DFT results

When monoclinic K$_2$NaH$_2$F in Cm is calculated with r2SCAN, the lowest zone-center optical phonon frequency (negative if imaginary) is 59.47 1/cm, the direction-averaged optical dielectric constant is 2.423 and the n$_{avg}$ (long-wavelength limit, mean over directions) is 1.556.

We ran DSH+SOC on monoclinic ordered Cs$_{0.5}$Rb$_{2.5}$AuBr$_2$ in C2/m ((001) biaxial strain, ε = -1%) and found that its computed energy gap is 4.8 eV.

When CaPd3Ge in P4mm is calculated with PET-OMat-S (machine-learned potential) (remark: without LO-TO splitting), the maximum zone-center phonon frequency (no LO-TO splitting) is 263 1/cm.

When hexagonal Ti$_3$Ir$_2$NiAl$_3$ in P$\bar{6}$2m ((0001) biaxial strain, ε = +3%) is calculated with r2SCAN, the lowest zone-center optical phonon frequency (negative if imaginary) is 89.75 1/cm.

We ran rVV10 on CdAsSe3 in R-3 (on the lattice of CdPSe3) and found that its computed energy gap is 0.6 eV.

When tetragonal HfTiZrPd in P4mm is calculated with r2SCAN, the density of states within about 0.2 eV of the Fermi energy is 0.902 states/eV per atom, the average electron speed at the Fermi level is 3.056 10⁵ m/s, the ħω_p (directional average) is 3.769 eV, the intraband plasma energy for polarisation parallel to the basal plane is 3.957 eV, the bulk resistivity × MFP, directional mean is 12.92 10⁻¹⁶ Ω m² and the (ρλ)_ab is 12.14 10⁻¹⁶ Ω m².

When A15 Nb$_3$Rh is calculated with PET-OMAD-S (machine-learned potential), the volume is 17 Å³/atom. Experiment gives it a volume of 16.73 Å³/atom (diffraction).

When hexagonal Nb$_3$CoAl$_3$Si$_2$ in P$\bar{6}$2m is calculated with MACE-MPA-0 (machine-learned potential), the incompressibility is 189 GPa.

When hexagonal Pt$_5$In in P$\bar{6}$2m is calculated with r2SCAN, the lowest zone-center optical phonon frequency (negative if imaginary) is 53.53 1/cm.

When GeSe2O6 in P21/c (+1% biaxial strain in the (100) plane) is calculated with r2SCAN (remark: without LO-TO splitting), the maximum zone-center phonon frequency (no LO-TO splitting) is 858 1/cm.

We ran PET-OMat-S (machine-learned potential) on tetragonal Mg$_8$Sr$_3$Er in P$\bar{4}$m2 and found that its S-wave velocity of the polycrystalline material is 2.409 km s⁻¹ and its elastic-constant Debye temperature T$_D$ is 257.7 K.

When orthorhombic TiTaNbAl$_9$ in Fmm2 is calculated with MACE-MPA-0 (machine-learned potential), the incompressibility is 150 GPa.